{"formula": "CdI2-type hafnium ditelluride", "xc": "DFT-r2SCAN", "electronic DOS in a window of about ±0.2 eV centered on the Fermi energy [states/eV per atom]": 0.164, "average electron speed at the Fermi level [10⁵ m/s]": 3.621}
{"formula": "Mg4ZnS5", "sg": "R3m", "xc": "HSE03", "theoretical energy band gap [eV]": 3.65}
{"formula": "MgPd5Hg2", "sg": "I4/mmm, tetragonal", "xc": "DFT-r2SCAN", "elastic stiffness c33 [GPa]": 148.3, "elastic stiffness c44 [GPa]": 76.49, "Poisson's ratio ν_H in the Hill approximation": 0.371, "speed of sound (longitudinal, polycrystalline) [km s⁻¹]": 3.925, "transverse wave speed c_T in a polycrystalline solid [km s⁻¹]": 1.777, "Θ_D (elastic) [K]": 235.0}
{"formula": "Ga2Te5 (digallium pentatelluride)", "sg": "I4/m, tetragonal", "xc": "DFT-PBEsol", "reciprocal of the direction-averaged inverse hole effective mass [m_e]": 0.285}
{"formula": "Mg2Ni3Si Laves phase", "xc": "DFT-r2SCAN", "enthalpy of formation [eV per atom]": -0.45}
{"formula": "Ti4Mn2Rh4Au2Al3Ga", "sg": "Fmm2", "case": "+3% uniaxial strain along [010]", "xc": "PET-OMAD-S (machine-learned potential)", "cell volume per atom [Å³ per atom]": 14.1}
{"formula": "W4Pd", "sg": "Fmmm", "xc": "SCAN", "electronic DOS in a window of about ±0.2 eV centered on the Fermi energy [states/eV per atom]": 0.531}
{"formula": "Ga2SeTe2", "sg": "R-3m", "case": "on the lattice of Sb2SeTe2", "xc": "DFT-HSE06", "theoretical energy band gap [eV]": 0.00, "experimental value": "unstrained Ga2SeTe2 (defect zincblende with ordered vacancy planes, F-43m): band gap 1.22 eV (optical transmission and reflectance)"}
{"formula": "Ir3Te4", "sg": "R-3m, rhombohedral", "xc": "PET-OMat-S (machine-learned potential)", "cell volume per atom [Å³ per atom]": 23.9}
{"formula": "Ni4CuIn", "sg": "F-43m, cubic", "xc": "MACE-MPA-0 (machine-learned potential)", "frequency of the lowest Γ-point optical mode (negative values denote imaginary frequencies) [cm^-1]": 60.22}
{"formula": "VReSe4", "sg": "Cm", "xc": "r2SCAN+D3(BJ)", "electronic DOS in a window of about ±0.2 eV centered on the Fermi energy [states/eV per atom]": 0.281}
{"formula": "NbTiIr6", "sg": "P-6m2", "xc": "DFT-PBEsol", "enthalpy of formation [eV per atom]": -0.66}
{"formula": "titanium dioxide(B)", "xc": "DFT-HSE06", "cell parameter a [Å]": 12.16, "b lattice parameter [Å]": 3.725, "lattice parameter c [Å]": 6.537, "D_calc [g/cc]": 3.746, "average nearest-neighbor distance ⟨d_NN⟩ [Å]": 1.845, "β (conventional cell) [°]": 107.0, "experimental value": "a = 12.179, b = 3.741, c = 6.525 Å (powder, diffraction, on the paper's own axes), density 3.73 g/cm³ (TiO2(B), monoclinic)"}
{"formula": "Ti2Mo8AlNi", "sg": "P-1", "xc": "DFT-r2SCAN", "cell parameter a [Å]": 5.053, "b lattice parameter [Å]": 6.372, "lattice parameter c [Å]": 6.846, "D_calc [g/cc]": 8.616, "average nearest-neighbor distance ⟨d_NN⟩ [Å]": 2.624, "minimum first-shell coordination distance d_min of Al [Å]": 2.723}
{"formula": "In7Te10", "sg": "R32", "case": "at 6 GPa", "xc": "DFT-r2SCAN", "reciprocal of the direction-averaged inverse hole effective mass [m_e]": 1.282}
{"formula": "Ca3Ga2O6", "sg": "I4/mmm, tetragonal", "case": "-2% uniaxial strain along [100]", "xc": "DFT-PBEsol", "optical absorption threshold at 10 per micron [eV]": 4.413, "reflectivity R(λ = 589 nm) [%]": 13.30, "n(589 nm)": 2.148, "extinction coefficient at 589 nm": 0.000, "n(193 nm)": 2.627, "extinction coefficient at 193 nm": 0.827}
{"formula": "Ba4Ta2O9", "sg": "P63/m", "case": "+2.4% uniaxial strain along [1-100]", "xc": "DFT-PBEsol", "strain energy per atom [meV per atom]": 2.869, "σ (uniaxial, tension positive) [GPa]": 2.202}
{"formula": "SrAg6As2", "sg": "P4/mmm, tetragonal", "xc": "OFR2", "theoretical energy band gap [eV]": 0.00}
{"formula": "CsK2InBr4", "sg": "I4/mmm, tetragonal", "case": "at 1 GPa", "xc": "DD-RSH-CAM", "theoretical energy band gap [eV]": 4.26}
{"formula": "ordered Mg0.5Cd0.5Te0.25Se0.75", "sg": "Fmm2, orthorhombic", "xc": "WC", "remark": "doubtful: it includes the strain energy of another functional's geometry", "configurational energy (C2 ordering taken as zero) [meV per atom]": -0.167}
{"formula": "RhPtAl2", "sg": "P4/mmm, tetragonal", "xc": "DFT-PBEsol", "frequency of the lowest Γ-point optical mode (negative values denote imaginary frequencies) [cm^-1]": 90.78, "reflectivity R(λ = 589 nm) [%]": 41.16, "n(589 nm)": 2.317, "extinction coefficient at 589 nm": 2.179, "n(193 nm)": 2.365, "extinction coefficient at 193 nm": 1.738}
{"formula": "L12 Cu3Ag", "sg": "Pm-3m, cubic", "xc": "r2SCAN-L", "remark": "doubtful", "average electron speed at the Fermi level [10⁵ m/s]": 8.692}
{"formula": "Fe6CoPtNi4", "sg": "Amm2, orthorhombic", "xc": "DFT-HSE06", "electronic DOS in a window of about ±0.4 eV centered on the Fermi energy [states/eV per atom]": 0.438, "spin polarization near the Fermi level [%]": -49.87, "largest local magnetic moment (spin contribution) [μ_B]": 3.250}
{"formula": "SrNbF6", "sg": "Fm-3m, cubic", "case": "-2.4% uniaxial strain along [110]", "xc": "DFT-r2SCAN", "reflectivity R(λ = 589 nm) [%]": 2.758, "n(589 nm)": 1.398, "extinction coefficient at 589 nm": 0.003, "n(193 nm)": 1.727, "extinction coefficient at 193 nm": 0.005}
{"formula": "COS (carbonyl sulfide)", "sg": "R3m, rhombohedral", "case": "at 3 GPa", "xc": "PET-OMat-S+D3(BJ) (machine-learned potential)", "frequency of the lowest Γ-point optical mode (negative values denote imaginary frequencies) [cm^-1]": 156.5}
{"formula": "Cr3Si-type Mo3Al", "case": "+2.25% biaxial strain in the (111) plane, other dimensions held", "xc": "DFT-r2SCAN", "remark": "doubtful: the average over energy may be far from the value at the Fermi level itself, and can even change the other way", "electronic DOS in a window of about ±0.2 eV centered on the Fermi energy [states/eV per atom]": 0.485}
{"formula": "SrMg2Ag4", "sg": "I4/mmm", "case": "+3% uniaxial strain along [110]", "xc": "DFT-r2SCAN", "strain averaged over the two transverse directions [%]": -0.854}
{"formula": "TiMnCo4", "sg": "F-43m", "case": "-1.5% biaxial strain in the (001) plane", "xc": "AM05", "electronic DOS in a window of about ±0.2 eV centered on the Fermi energy [states/eV per atom]": 1.206, "spin polarization near the Fermi level [%]": -35.32, "largest local magnetic moment (spin contribution) [μ_B]": 3.132}
{"formula": "LaLuAg2O6", "sg": "R32, rhombohedral", "xc": "DFT-r2SCAN", "enthalpy of formation [eV per atom]": -1.84}
{"formula": "ordered Hf0.5Ti2.5C2", "sg": "P3m1, trigonal", "case": "at 4 GPa", "xc": "PET-OMat-S (machine-learned potential)", "cell volume per atom [Å³ per atom]": 12.5}
{"formula": "HfO2", "sg": "Pbcn", "case": "+1.5% uniaxial strain along [001], other dimensions held", "xc": "DFT-HSE06", "theoretical energy band gap [eV]": 6.24, "experimental value": "unstrained HfO2 (monoclinic, P21/c): band gap 5.7 eV"}
{"formula": "D019 Fe3Ga", "case": "+1.5% biaxial strain in the (0001) plane", "xc": "PBEsol+DMFT", "largest screened d-shell local moment in the paramagnetic phase [μ_B]": 1.534, "max. d-shell μ_inst [μ_B]": 2.220, "quasiparticle mass renormalisation": 3.967}